ordered Hg0.2Zn0.8S0.2Se0.8 (R3m), (10-10) in-plane biaxial strain of +1% by DFT-PBEsol (remark: without LO-TO splitting) -> highest Γ-point phonon frequency 308 1/cm
LiNO3 (R-3c) by DFT-r2SCAN (remark: without LO-TO splitting) -> highest Γ-point phonon frequency 1406 1/cm; vs observed: highest zone-centre phonon = 1385 cm⁻¹ (single crystal, polarized Raman spectroscopy)
KTiF5 (Immm), fixed KZrF5 cell by BLYP+U (remark: without LO-TO splitting) -> highest Γ-point phonon frequency 610 1/cm
Co2Al2Si (P-3m1), uniaxial [0001] strain of +2% by DFT-PBEsol (remark: without LO-TO splitting) -> highest Γ-point phonon frequency 390 1/cm
Nb2CuC (R-3m) by DFT-PBEsol (remark: without LO-TO splitting) -> highest Γ-point phonon frequency 655 1/cm
Ga5P2As2Sb (R3m) by DFT-r2SCAN (remark: without LO-TO splitting) -> highest Γ-point phonon frequency 371 1/cm
V6NiPt (Pm-3), fixed Ta6NiPt cell by DFT-r2SCAN (remark: without LO-TO splitting) -> highest Γ-point phonon frequency 177 1/cm
TiGaSi (Cmcm), at 9 gigapascals by DFT-r2SCAN (remark: without LO-TO splitting) -> highest Γ-point phonon frequency 436 1/cm
Y4Se3SCl4 (Fmm2) by PET-MAD-S 1.6+D3(BJ) (machine-learned potential) (remark: without LO-TO splitting) -> highest Γ-point phonon frequency 276 1/cm
BeAg2TiSe4 (I-4), at 2 gigapascals by DFT-HSE06 (remark: without LO-TO splitting) -> highest Γ-point phonon frequency 472 1/cm
Mg2LaHgP3 (P63/mmc), uniaxial [11-20] strain of +1.2% by DFT-r2SCAN (remark: without LO-TO splitting) -> highest Γ-point phonon frequency 380 1/cm
L12 ZrAl3 (Pm-3m), at 12 gigapascals by HISS (remark: without LO-TO splitting) -> highest Γ-point phonon frequency 390 1/cm
Y2C3N6 (C2/m), (001) in-plane biaxial strain of -3% by DFT-PBEsol (remark: without LO-TO splitting) -> highest Γ-point phonon frequency 2102 1/cm
Nb2PdSi2 (Immm) by DFT-PBEsol (remark: without LO-TO splitting) -> highest Γ-point phonon frequency 494 1/cm
TiSiO4 (P2/c) by DFT-PBEsol (remark: without LO-TO splitting) -> highest Γ-point phonon frequency 841 1/cm
SrGa4S7 (C2/c) by DFT-PBEsol (remark: without LO-TO splitting) -> highest Γ-point phonon frequency 415 1/cm
MnMgC2O6 (R-3) by PET-OMat-S (machine-learned potential) (remark: without LO-TO splitting) -> highest Γ-point phonon frequency 1404 1/cm
BeZn3Te4 (P-4m2) by DFT-r2SCAN (remark: without LO-TO splitting) -> highest Γ-point phonon frequency 455 1/cm
YPd2Sn (Fm-3m), at 10 gigapascals by AM05 (remark: without LO-TO splitting) -> highest Γ-point phonon frequency 198 1/cm
RhPt2Cu (Pmmm), fixed CoPt2Cu cell by DFT-r2SCAN (remark: without LO-TO splitting) -> highest Γ-point phonon frequency 246 1/cm
Ta3Pt4 (I4/mmm) by MACE-MPA-0 (machine-learned potential) (remark: without LO-TO splitting) -> highest Γ-point phonon frequency 156 1/cm
SrCoF6 (R-3m) by DFT-PBEsol (remark: doubtful; without LO-TO splitting) -> highest Γ-point phonon frequency 614 1/cm
VNIF3 (P-1) by r2SCAN+D3(BJ) (remark: without LO-TO splitting) -> highest Γ-point phonon frequency 1093 1/cm
Heusler ZrRu2Sn, (001) in-plane biaxial strain of +1% by MACE-MPA-0 (machine-learned potential) (remark: without LO-TO splitting) -> highest Γ-point phonon frequency 210 1/cm